Experimentally, WO3 (P4/ncc) has a = 5.288, c = 7.863 Å (diffraction). r2SCAN meta-GGA predicts that α-WO₃ [P4/ncc] (remark: doubtful) has a cell parameter along the c axis of 7.909 angstrom and an avg. NN distance rNN of 1.830 angstrom.